DFT results

WNi8 in I4/mmm by PBEsol => B_0 249 GPa
Ni2 Si3 Sn1 Sr2 in Cm by HISS => calculated bandgap energy 0.0 eV
Cu1 Hf1 La3 S7 in P63 by r²SCAN (remark: doubtful: it relaxed to a cell whose proportions differ from the given one's by over 8%) => ε_s 15
I6 Nb1 V1 in P-31m, +0.75% uniaxial strain along [11-20] by r²SCAN+D3(BJ) => c lattice constant 6.514 Å, density ρ 5.186 g cm⁻³, mean nearest-neighbour distance 2.801 Å, distance from niobium to the closest atom in its first coordination shell 2.799 Å, distance from niobium to the furthest atom in its first coordination sphere 2.800 Å, mean ε_trans -0.111 %
C18H10Cl2O2S2 in P21/c by HSE06+D3(BJ) => average electron effective mass 1.72 m_e
C10H6Se2 in P-1, on the lattice of C10H6S2 by r²SCAN+D3(BJ) => average electron effective mass 1.29 m_e
Au5 Ta1 in P4/mmm, -0.75% uniaxial strain along [100] by r²SCAN => mean density of states in a window of roughly ±0.2 eV centred on E_F 0.429 states/eV per atom, E_strain 0.384 meV per atom, uniaxial tensile stress (negative in compression) -0.787 GPa
Cd5 Hg1 S4 Te2 in P3m1 by r²SCAN (remark: doubtful: the gap is so narrow that the bands may be crossed or inverted) => calculated lowest direct band-gap energy E_dir 0.079 eV
Hg1 Li2 Se3 Si1 Te1 in P1, P1 order with 50% unlike pairs by r²SCAN => hole effective mass (harmonic mean over directions) 0.868 m_e, configurational energy (Cm ordering taken as zero) 9.208 meV per atom
Mo1 Te8 W3 in Cc by HSE12s (remark: doubtful: it includes the strain energy of another functional's geometry) => configurational energy (Pm ordering taken as zero) 0.090 meV per atom
MgHfSi2O7 in C2 by SevenNet-0 (machine-learned potential) => formation energy per atom -3.0 eV per atom
Ba2 Cd1 Ga7 in P-4m2 by r²SCAN => average volume per atom 23 Å^3/atom
zirconium digermanide in P6/mmm by rSCAN => average volume per atom 19 Å^3/atom [measured: ZrGe2 (Cmcm): volume = 17.78 Å³/atom (diffraction)]
Hf4 N4 W1 in I4/m by MACE-MPA-0 (machine-learned potential) => formation energy per atom -1.4 eV per atom
Ga1 N1 Zr3 in Cmcm, +2% uniaxial strain along [001], other dimensions held by AM05 => mean density of states in a window of roughly ±0.2 eV centred on E_F 0.590 states/eV per atom
Cs2CuBrCl6 in I4/mmm, +1.5% shear strain between [001] and [100] by HSE06 => mean nearest-neighbour distance 2.565 Å, distance from cesium to the closest atom in its first coordination shell 3.843 Å, distance from cesium to the furthest atom in its first coordination sphere 3.944 Å
As1 Cu1 Pd1 Sb1 Sr1 in P4/nmm by MS-B86bl => calculated bandgap energy 0.0 eV
Cu3 Mo3 Ru2 in R32 by HSE06 => lowest zone-centre optic mode frequency (negative when imaginary) 106.8 cm^-1
Ga4 Se3 Te1 in Cm, +0.8% uniaxial strain along [010] by rev-vdW-DF2 => hole effective mass (harmonic mean over directions) 0.166 m_e, E_strain 0.349 meV per atom, uniaxial tensile stress (negative in compression) 0.577 GPa
B2 iron monoaluminide, -1% uniaxial strain along [110] by PBEsol => density ρ 6.000 g cm⁻³, mean nearest-neighbour distance 2.452 Å, distance from aluminum to the closest atom in its first coordination shell 2.452 Å, distance from aluminum to the furthest atom in its first coordination sphere 2.468 Å, mean ε_trans 0.259 % [measured: unstrained FeAl (Pm-3m): density = 5.56 g/cm³]
Ag1 Au1 S1 in Ima2 by MACE-MPA-0+D3(BJ) (machine-learned potential) => average volume per atom 22 Å^3/atom
high tridymite (silicon(IV) oxide) by PBEsol+D3 => average volume per atom 17 Å^3/atom [measured: volume = 15.23 Å³/atom (diffraction)]
C12H16CdN2O8 in C2/m, at 1.5 GPa by HSE06+D3(BJ) (remark: doubtful) => hole effective mass (harmonic mean over directions) 4.064 m_e
HfFe4Zn2Ge in P4/mmm by PBEsol (remark: doubtful: it relaxed to a cell whose proportions differ from the given one's by over 8%) => lowest zone-centre optic mode frequency (negative when imaginary) 97.09 cm^-1
Mn1 Sn1 Te4 Tl2 in I-42m, +2% biaxial strain in the (001) plane by r²SCAN => average volume per atom 34 Å^3/atom [measured: unstrained Mn1 Sn1 Te4 Tl2 (I-42m): volume = 31.72 Å³/atom (175 K, diffraction)]
SnAu2H8 in P-1 by r²SCAN+D3(BJ) (remark: doubtful: the average over energy may be far from the value at the Fermi level itself, and can even change the other way) => mean density of states in a window of roughly ±0.4 eV centred on E_F 0.035 states/eV per atom
Bi1 Cs1 H1 In1 in P3m1, +1% biaxial strain in the (0001) plane by HSE06 (remark: doubtful) => calculated lowest direct band-gap energy E_dir 0.430 eV
zirconium trisulphide in P21/m, -2.25% uniaxial strain along [001] by r²SCAN+rVV10 => average electron effective mass 0.77 m_e
Pd6Se in R-3m, on the lattice of Pd6Te by PBEsol => reflectance at 589 nm 63.42 %, refractive index n (λ = 589 nm) 2.594, imaginary refractive index (589 nm) 3.930, refractive index n (λ = 193 nm) 1.290, imaginary refractive index (193 nm) 1.739
Br6 Hf1 Ti1 in P-31m, +4.5% biaxial strain in the (11-20) plane by r²SCAN+D3(BJ) => (11-20) out-of-plane strain -1.458 %
C1 N4 Nb5 in R-3m, at 20 GPa by SevenNet-0 (machine-learned potential) => average volume per atom 11 Å^3/atom
C1 I1 N1 in R3m by LDA => calculated lowest direct band-gap energy E_dir 4.094 eV